First-principles data

HfSi<sub>5</sub>C<sub>6</sub> in R3
functional: CHGNet 0.3.0 (machine-learned potential)
volume: 11.1 Å³/atom

CdZnSi<sub>2</sub>P<sub>4</sub> in I-4
functional: SevenNet-l3i5 (machine-learned potential)
single-crystal elastic constant C44: 42.35 GPa
Poisson's ratio from the Hill-averaged bulk and shear moduli: 0.312
polycrystalline P-wave velocity: 5.753 km s⁻¹
transverse sound velocity v<sub>t</sub> of the polycrystalline aggregate: 3.005 km s⁻¹
θ<sub>D</sub>^el: 365.6 K

Sr<sub>2</sub>MnO<sub>3</sub> in Immm
functional: hybrid DFT (HSE06)
remark: without LO-TO splitting
ω<sub>max</sub>(Γ): 519 1/cm

NbCoSi in F-43m
functional: M06-SX
volume: 14.3 Å³/atom

NiCu2Sn2 in P-6m2
functional: hybrid DFT (HSE06)
remark: without LO-TO splitting
ω<sub>max</sub>(Γ): 236 1/cm

BaLu2S4 in Fd-3m
functional: hybrid DFT (HSE06)
volume: 28.8 Å³/atom
measured: BaLu2S4 (Pnma): volume 24.44 Å³/atom (293 K, diffraction)

In2PSb in R3m
functional: DFT (r2SCAN)
unit cell dimension a: 4.404 Å
cell parameter along the c axis: 43.32 Å
density: 5.236 g cm⁻³
average nearest-neighbor distance: 2.650 Å

In<sub>2</sub>Se in C2/m
functional: DFT-PBEsol
mean Se-site bond distance (CN = 5): 2.870 Å